DFT results

| compound | space group | system | theory | remark | result | measured |
|---|---|---|---|---|---|---|
| AlSb | Cmcm | +1.5% uniaxial strain along [010] | PET-OMat-S (machine-learned potential) | - | volume 25.1 Å³/atom | unstrained AlSb (F-43m): volume = 28.86 Å³/atom (diffraction) |
| NiPtSi2 | P21 | at 12 GPa | PBEsol | - | density of states at the Fermi level 0.183 states/eV per atom | - |
| HfZr2TiO8 | Pm | -3% biaxial strain in the (001) plane | PBEsol | doubtful | hole mass (harmonic mean over directions) 3.382 m_e | - |
| La2PbSnS6 | P21/c | - | PET-OMat-S (machine-learned potential) | - | bulk modulus 52 GPa | - |
| Mn2PI | P3m1 | - | r2SCAN | not the ground state | density of states within about 0.2 eV of the Fermi level 0.872 states/eV per atom; mean Fermi velocity 1.868 10⁵ m/s; spin polarisation near the Fermi level -65.88 %; largest spin moment on one atom 4.167 μB | - |
| NbBGe2 | R3m | - | PBE | - | density of states within about 0.2 eV of the Fermi level 0.336 states/eV per atom; mean Fermi velocity 6.484 10⁵ m/s | - |
| alpha-SnO | - | - | LDA | - | lowest optical phonon at the zone centre (negative if imaginary) 119.4 cm⁻¹ | - |
| GeSc2TiO6 | R3 | -1% biaxial strain in the (0001) plane | LDA | - | strain normal to the (0001) plane 1.386 % | - |
| YTaO4 | P-4m2 | - | LDA | - | density 8.504 g/cm³; mean distance to the nearest neighbour 2.078 Å; lattice constant a 3.519 Å; lattice constant c 5.265 Å; mean distance from the Y site to its 4 nearest neighbours 2.151 Å | YTaO4 (phase not stated): density = 7.5 g/cm³ (Nb-activated phosphor) |
| Cu2Cd2N | P4/mmm | at 3 GPa | r2SCAN | - | volume 15.1 Å³/atom | - |
| Cs2PbBrI5 | I4mm | - | PW91 | - | density of states within about 0.2 eV of the Fermi level 0.323 states/eV per atom | - |
| Mg5Zn2O7 | Immm | - | rSCAN | - | hole mass (harmonic mean over directions) 1.592 m_e | - |
| ordered CsPbCl1.5I1.5 | P-4m2 | - | PBE | - | lattice constant a 6.098 Å; lattice constant c 12.25 Å; density 4.255 g/cm³; mean distance to the nearest neighbour 3.220 Å | - |
| TaW2MoP4 | Cm | +1.6% biaxial strain in the (001) plane, other dimensions held | PBEsol | - | density of states within about 0.2 eV of the Fermi level 0.461 states/eV per atom; energy relative to the unstrained cell 13.38 meV/atom; mean in-plane stress, positive in tension 8.992 GPa | - |
| HgSiBi2 | P3m1 | - | MACE-MPA-0 (machine-learned potential) | - | shear modulus (Hill average) 2.69 GPa; Young's modulus (Hill average) 7.82 GPa; elastic constant C11 29.02 GPa; elastic constant C12 25.40 GPa; elastic constant C13 26.47 GPa; elastic constant C33 42.53 GPa | - |
| Mn6RuPd | P-6m2 | - | MACE-MPA-0 (machine-learned potential) | - | shear modulus (Hill average) 73.31 GPa; Young's modulus (Hill average) 164.0 GPa; elastic constant C11 196.9 GPa; elastic constant C12 34.46 GPa; elastic constant C13 0.76 GPa; elastic constant C33 182.9 GPa | - |
| TiSi3O8 | C2/m | +1.5% biaxial strain in the (010) plane | PBE | - | lattice constant a 8.769 Å; lattice constant b 5.508 Å; lattice constant c 4.408 Å; density 4.057 g/cm³; mean distance to the nearest neighbour 1.796 Å; shortest distance from Ti to its first shell of neighbours 1.917 Å | - |
| Ta3Mo3Al2C4 | P3m1 | - | PBEsol | - | energy of formation -0.44 eV/atom | - |
| AgY3S3TeSe | P-6 | - | PBEsol | - | hole mass (harmonic mean over directions) 0.779 m_e | - |
| ThNi2Ge2 | I4/mmm | -0.75% biaxial strain in the (001) plane | r2SCAN | - | lowest optical phonon at the zone centre (negative if imaginary) 52.78 cm⁻¹ | - |
| ReMoO5 | Cc | +1% biaxial strain in the (100) plane | MACE-MPA-0 (machine-learned potential) | - | energy relative to the unstrained cell 1.731 meV/atom; mean in-plane stress, positive in tension 2.183 GPa | - |
| cubic BaZrO3 | - | +2.4% uniaxial strain along [111] | GW (G₀W₀@PBEsol) | - | theoretical smallest direct gap 4.833 eV | unstrained BaZrO3 (cubic perovskite, Pm-3m): smallest direct gap = 5.3 eV (Γ-Γ) |
| FePS3 | C2/m | +1.5% biaxial strain in the (001) plane | rVV10 | - | lattice constant a 6.039 Å; lattice constant b 10.50 Å; lattice constant c 6.656 Å; density 3.022 g/cm³; mean distance to the nearest neighbour 2.161 Å; shortest distance from Fe to its first shell of neighbours 2.529 Å | FePS3 (C2/m): a = 5.934, b = 10.294, c = 6.709 Å (single crystal, single-crystal XRD, on the paper's own axes); unstrained FePS3 (C2/m): density = 3.1 g/cm³ (X-ray density, X-ray diffraction) |
| HgAl5 | P2/m | - | PBE+D3(BJ) | doubtful: the k-mesh, or the interpolation on it, may be too coarse | density of states within about 0.2 eV of the Fermi level 0.385 states/eV per atom | - |
| W | - | - | r2SCAN | - | elastic constant C44 152.3 GPa | C44 = 160.7 GPa (single crystal, 298 K) |
| Na2F | P-3m1 | - | LDA | - | volume 18.0 Å³/atom | - |
| PbGe2Si5 | R3m | - | PBE | - | energy of formation 0.18 eV/atom | - |
| Ti2NbVN4 | R3m | +3% biaxial strain in the (10-10) plane, other dimensions held | GFN1-xTB (tight binding) | - | energy relative to the unstrained cell 22.77 meV/atom; mean in-plane stress, positive in tension 12.54 GPa | - |
| SrFeNO2 | P4/mmm | - | PBE | - | volume 11.5 Å³/atom | - |
| In3AlNSb3 | Pmm2 | - | SCAN | - | density of states within about 0.2 eV of the Fermi level 0.175 states/eV per atom | - |
| CoPt2Al2 | Imm2 | - | PBE | - | volume 14.1 Å³/atom | - |
| BaErMn2O5 | P4/nmm | - | PBE+U | - | volume 13.4 Å³/atom | - |